| compound | symmetry | case | measured | theory | remark | result |
|---|---|---|---|---|---|---|
| Rh$_3$S$_8$ | #148 | - | - | isotropic Eliashberg theory in r2SCAN | - | isotropic Eliashberg T$_c$ 0.4 K |
| MnIrO4 | Cmmm | - | - | Meep, on r2SCAN | - | wire-grid extinction ratio (ER) at λ = 365 nm 12.8 dB; wire-grid transmittance T at λ = 365 nm 62 % |
| MgCd$_3$Se$_4$ | #121 | - | - | r2SCAN+rVV10 | - | lattice contribution to the thermal conductivity at 300 K, maximized over direction (Boltzmann equation, r2SCAN functional) 4.49 W/(m K) |
| Cs$_3$P$_7$ | #76 | - | - | r²SCAN | - | net magnetic moment μ 0.0 μ_B/atom |
| orthorhombic dicalcium silicide | - | - | - | r²SCAN | - | volume per atom 28 Å^3/atom |
| 9R elemental lithium | - | - | - | anisotropic Eliashberg theory in r2SCAN | - | superconducting transition temperature from anisotropic Eliashberg theory in r2SCAN, including any correction for spin-orbit coupling 0.2 K |
| orthorhombic lanthanum lutetium oxide | - | - | optical gap 5.6 eV (at an unstated temperature, on a single crystal), optical gap 5.6 eV (perovskite) | HSE06 | - | theoretical minimum direct band gap 6.33 eV; theoretical SOC-corrected band gap 6.30 eV |
| MgCd$_2$Se$_2$S | #36 | - | - | r2SCAN+rVV10 | - | aa component of the lattice thermal conductivity tensor at 300 K (BTE with r2SCAN force constants) 3.89 W/(m K); b-axis lattice thermal conductivity at 300 K from the Boltzmann transport equation with r2SCAN 4.09 W/(m K); c-axis κ$_{lat}$ at 300 K from first-principles Boltzmann transport (r²SCAN) 4.45 W/(m K); κ-weighted median phonon MFP (r2SCAN, BTE, 300 K) 149.2 nm; isotopically pure average lattice thermal conductivity at 300 K (r2SCAN, BTE) 4.22 W/(m K); τ$_{4ph}$⁻¹/τ$_{tot}$⁻¹ for heat-carrying modes (r2SCAN-BTE, T = 300 K) 20.2 % |
| ZnAl$_2$ | #164 | - | - | r²SCAN | - | theoretical density 4.27 g/cm3; formation energy ΔE$_{cp}$ relative to the most competing phases 24 meV per atom; atomization energy per atom 2.86 eV atom⁻¹; Fermi-level density of states 0.33 per eV per atom |
| L12 Fe3Ga | Pm-3m | - | - | r²SCAN | - | theoretical density 8.16 g/cm3; formation energy ΔE$_{cp}$ relative to the most competing phases -26 meV per atom; atomization energy per atom 4.33 eV atom⁻¹; Fermi-level density of states 0.39 per eV per atom |
| In$_2$BiTe | #166 | - | - | Meep, on r2SCAN | - | wire-grid extinction ratio (ER) at λ = 193 nm 12.1 dB; wire-grid transmittance T at λ = 193 nm 25 % |
| Zr$_2$TiN$_2$ | #12 | - | - | r2SCAN+DMFT at 600 K with no U on the anions, paramagnetic, from the conductivity under 0.5 eV | - | ħω_p (DMFT, σ(ω) integrated from 0 to 0.5 eV) 3.97 eV |
| Gd2S3-type yttrium sesquioxide | - | - | Y2O3 (Ia-3): electronic permittivity 3.64 | r²SCAN | - | r2SCAN high-frequency relative permittivity 4.39 |
| Li$_2$NiIn | #216 | (100)-oriented surface, spin polarisation off | - | r2SCAN+rVV10 | - | surface energy σ 1.2 J/m2 |
| MgBeSn2P4 | I-4 | temperature: 600, bands: hse06, doping: 19 | - | Boltzmann transport at a constant relaxation time (r2SCAN's bands fitted to HSE06's, with spin-orbit coupling) | - | S (p = 10¹⁹ cm⁻³, T = 600 K, constant τ) 422 uV/K; hole conductivity effective mass at 600 K and a carrier concentration of 10¹⁹ cm⁻³ 0.56 m_0; p-type complexity factor N$_v$*K* at 600 K and p = 10¹⁹ cm⁻³ 3.7; maximum p-type power factor at 600 K (τ = 10 fs) 41.8 μW/(cm K²); best-axis power factor S²σ at optimal hole doping at 600 K for a relaxation time of 10 fs 42.3 μW/(cm K²); p-type PF_best/PF_worst at 600 K and the optimal doping for the best axis 1.0 |
| KAg$_3$S$_2$ | #227 | - | - | BSE on r2SCAN | - | linear dichroism at the S 1s absorption edge 0.00 Mb; Bethe-Salpeter exciton binding energy E$_b$ of the first S 1s absorption peak -0.1 eV |
| BaRhPb | #12 | (001)-oriented surface | - | r2SCAN+rVV10 | - | work function φ 2.4 eV |
| GeSeS | #24 | - | - | r²SCAN | - | volume per atom 26 Å^3/atom |
| TlCuZrTe$_3$ | #63 | - | - | HSE06 | - | volume per atom 29 Å^3/atom |
| MnCoGa | #123 | - | - | r²SCAN | - | theoretical electronic band gap 0.0 eV |
| Sc$_5$CO$_5$ | #12 | (001)-oriented surface | - | r²SCAN | - | surface energy σ 1.4 J/m2 |
| Ce$_6$MgS$_{12}$ | #148 | - | - | r2SCAN+rVV10 | the magnetic order is undecided | net magnetic moment μ 0.0 μ_B/atom |
| YAP (yttrium monoaluminate) | - | (121)-oriented surface | - | r2SCAN+rVV10 | - | ionization potential 6.7 eV |
| dinickel nitride (Ni$_2$N) | #123 | - | - | r2SCAN+rVV10 | - | modulus of elasticity in shear 87 GPa; modulus of elasticity in tension 235 GPa |
| CsNd$_3$Se$_4$ | #194 | - | - | r2SCAN+rVV10 | - | formation energy -2.1 eV atom⁻¹ |
| In$_4$SnSe$_4$ | #205 | - | band gap 1.6 eV (powder, diffuse reflectance UV-visible spectroscopy) | HSE06 | - | theoretical minimum direct band gap 1.62 eV |
| strontium dialuminate (SrAl$_4$O$_7$) | #15 | - | - | r2SCAN0 | - | static k value 7 |
| Ba3W2O9 | R-3c | - | - | r²SCAN | - | modulus of elasticity in shear 26 GPa; modulus of elasticity in tension 69 GPa |
| Cu$_3$NbO$_4$ | #121 | - | - | r²SCAN | - | formation energy -1.4 eV atom⁻¹ |
| CuAu-ordered copper indium disulfide | #115 | - | CuInS2 (chalcopyrite, I-42d): band gap 1.5 eV | an optimally tuned hybrid with spin-orbit coupling | - | theoretical electronic band gap 1.2 eV |
| RuCu$_2$Zn$_5$ | #139 | - | - | r2SCAN, from the optical spectrum | - | ω$_p$,intra 5.21 eV |
| ZnMo$_2$O$_7$ | #4 | (10-1)-oriented surface | - | r²SCAN | perhaps lowered by a distortion | surface energy σ 0.2 J/m2 |